rSCAN gives Pd6GeSi2 [P-6] a volume of 14.4 Å³/atom.
MACE-MPA-0 (machine-learned potential) predicts that CsKNaSb [P-3m1] has a volume of 42.7 Å³/atom.
SevenNet-l3i5 (machine-learned potential) gives Ag2Cl3K [Immm] a volume of 26.8 Å³/atom.
GGA-PBEsol predicts that Ag3LiPd2Y6 [I4mm] has a volume of 22.3 Å³/atom.
Stillinger-Weber (force field) gives HgS2Se2Zn3 [R3m] a volume of 22.7 Å³/atom.
In the lab, unstrained ZnSe (F-43m) shows a volume of 22.55 Å³/atom (diffraction). r²SCAN predicts that ZnSe [P3m1] (+1% biaxial strain in the (0001) plane) has a volume of 23.1 Å³/atom.
PET-OMAD-S (machine-learned potential) gives Al4As3Bi [Amm2] a volume of 24.9 Å³/atom.
When Bi2Te3 (R-3m) is measured, the volume is 33.87 Å³/atom (diffraction). PET-OMAD-S+D3(BJ) (machine-learned potential) predicts that bismuth(III) telluride [Pnma] has a volume of 30.8 Å³/atom.
mBEEF predicts that Mo2Nb [Fd-3m] has a volume of 16.8 Å³/atom.
vdW-DF2 predicts that SiSn [Pmma] (at 8 GPa) has a volume of 26.1 Å³/atom.
MACE-MPA-0 (machine-learned potential) gives LaSbZn2 [P4/mmm] a volume of 24.1 Å³/atom.
HSE gives La2PtRu3 [R-3m] a volume of 18.9 Å³/atom.
Experimentally, unstrained MoTe2 (P63/mmc) has a volume of 24.96 Å³/atom (diffraction). r2SCAN+rVV10 predicts that 2H-MoTe2 [P63/mmc] (-2% biaxial strain in the (0001) plane) has a volume of 25.0 Å³/atom.
Experimentally, unstrained RuB2 (Pmmn) has a volume of 8.97 Å³/atom (diffraction). vdW-DF-cx predicts that ruthenium diboride [Pmmn] (-1% biaxial strain in the (100) plane) has a volume of 8.8 Å³/atom.
r2SCAN+SOC gives Al3Ca3Ge2Pd [P-62m] a volume of 20.4 Å³/atom.
SevenNet-l3i5+D3(BJ) (machine-learned potential) predicts that Ga4In2PSb5 [P3m1] has a volume of 28.8 Å³/atom.
GGA-PBEsol gives AsCa2MgP [Cmc2_1] a volume of 23.9 Å³/atom.
vdW-DF-C09 gives AgAsSc2Se2 [I-4m2] a volume of 27.2 Å³/atom.
When VO2 (P42/mnm) is measured, the volume is 9.77 Å³/atom (diffraction). HSE predicts that rutile vanadium dioxide has a volume of 9.7 Å³/atom.
DFT-LDA predicts that Cd4MgSe5TeZn [Cm] (-2% biaxial strain in the (001) plane) has a volume of 26.8 Å³/atom.
optB86b-vdW predicts that Cl3InLi2 [Immm] has a volume of 22.1 Å³/atom.
GGA-PBEsol predicts that ZnC4H4Se4 [C2] has a volume of 18.2 Å³/atom.
HISS+SOC gives Zr8AgAuIn2 [C2/m] (+1% biaxial strain in the (001) plane) a volume of 21.8 Å³/atom.
DFT-LDA gives LaPtSi [I4_1md] (-1.5% biaxial strain in the (001) plane) a volume of 20.9 Å³/atom.
GFN1-xTB (tight binding) predicts that Al6P5As [P-4m2] (-0.8% uniaxial strain along [001]) has a volume of 21.4 Å³/atom.
DFT-LDA gives Ag2KRbSe2 [P-3m1] a volume of 26.3 Å³/atom.
HSE predicts that BaY2O3 [C2/m] has a volume of 15.8 Å³/atom.
When NiSc (Pm-3m) is measured, the volume is 15.94 Å³/atom (diffraction). GGA-PBEsol gives NiSc [Cmcm] a volume of 15.9 Å³/atom.
rev-vdW-DF2 gives GeSSeSn [Pmn2_1] a volume of 24.1 Å³/atom.
SCAN+rVV10 gives Ru5Si4Ta [P4/mmm] (at 4 GPa) a volume of 12.6 Å³/atom.
r²SCAN gives CN4Ru2W3 [P3m1] a volume of 10.4 Å³/atom.
GGA-PBEsol predicts that PbWO3 [Pm-3m] has a volume of 12.6 Å³/atom.